* Y2PtZn (P4/mmm), -0.5% biaxial strain in the (001) plane: PBE unit-cell parameter a 3.536 Å, lattice constant c 7.057 Å, density 8.248 g/cm^3, average nearest-neighbor distance 3.039 Å, shortest Zn nearest-neighbour distance 3.105 Å, d_max from Zn to its first coordination shell 3.105 Å
* SnGe2O6 (C222): PBE (remark: doubtful: it includes the strain energy of another functional's geometry) ΔEf -1.4 eV/atom
* PrNi2B2C (I4/mmm), -1.2% biaxial strain in the (110) plane: PBEsol average in-plane stress (tensile positive) -4.029 GPa
* zincite (ZnO): PBE density 5.444 g/cm^3, average nearest-neighbor distance 2.003 Å, unit-cell parameter a 3.287 Å, lattice constant c 5.306 Å, minimum Zn–neighbor distance d_min 2.003 Å [experimental value: density 5.67 g/cm³ (zincite), a = 3.25, c = 5.213 Å (wurtzite, 298 K)]
* In2Te5 (I4/m): LDA cell volume per atom 33 Å³ per atom [experimental value: In2Te5 (C2/c): volume 35.19 Å³/atom (diffraction)]
* TaWMoN3 (P-6): r2SCAN DOS near EF (about ±0.2 eV) 0.577 states/eV per atom
* Ga3AsSb2 (I-4m2): MACE-MPA-0+D3(BJ) (machine-learned potential) softest optical mode frequency at q = 0 (negative if unstable) 53.76 cm^-1
* PdCd2 (I4/mcm): WC cell volume per atom 19 Å³ per atom
* CaCl2 (Fm-3m): PET-MAD-S 1.6 (machine-learned potential) (remark: without LO-TO splitting) highest optical phonon frequency at Γ 200 cm^-1
* Cs2CuAsBr6 (P4/mmm): WC calculated energy band gap 0.0 eV
* ordered Ta0.75Nb0.25NO (Cm), -3% biaxial strain in the (100) plane: r2SCAN calculated energy band gap 2.5 eV
* AuGaGeSe4 (I-4): HSE06@PBE calculated minimum vertical band gap 1.247 eV
* Co3NiSi8 (Pmmm), +1% biaxial strain in the (001) plane: PBEsol cell volume per atom 13 Å³ per atom
* BaSrIrO4 (I4mm), -3% biaxial strain in the (001) plane, other dimensions held: PBEsol DOS near EF (about ±0.2 eV) 0.486 states/eV per atom, E_strained − E_unstrained 34.37 meV per atom, average in-plane stress (tensile positive) -13.69 GPa
* PbAl2B2O7 (R32): PBEsol ΔEf -2.5 eV/atom
* epsilon-InSe (P-6m2): PBE+D3(BJ) GH 14.47 GPa, Hill-averaged Young's modulus 36.78 GPa, elastic tensor component C11 61.99 GPa, elastic tensor component C12 22.68 GPa, elastic tensor component C13 13.19 GPa
* ordered Zr0.75Ti0.25Se2 (Amm2): PBE ΔEf -1.2 eV/atom
* zinc-blende ZnTe, -1% biaxial strain in the (110) plane: r2SCAN+D3(BJ) cell volume per atom 27 Å³ per atom [experimental value: unstrained ZnTe (F-43m): volume 28.08 Å³/atom (diffraction)]
* SiGe (R-3m): PBE cell volume per atom 22 Å³ per atom
* Gd2Sn2O7 (Fd-3m), -1.5% biaxial strain in the (001) plane: PET-OMat-S (machine-learned potential) cell volume per atom 13 Å³ per atom
* Sn5SiGe6 (P31m): PBEsol cell volume per atom 27 Å³ per atom
* WMoO6 (P21): PBEsol calculated energy band gap 1.2 eV
* ZnCr2Se4 (Fd-3m): PBEsol highest spin moment of any atom 2.917 μB [experimental value: ordered moment 3 μB (for Cr, 4.2 K)]
* Nb4P2O (P-6m2): PBE DOS near EF (about ±0.2 eV) 0.471 states/eV per atom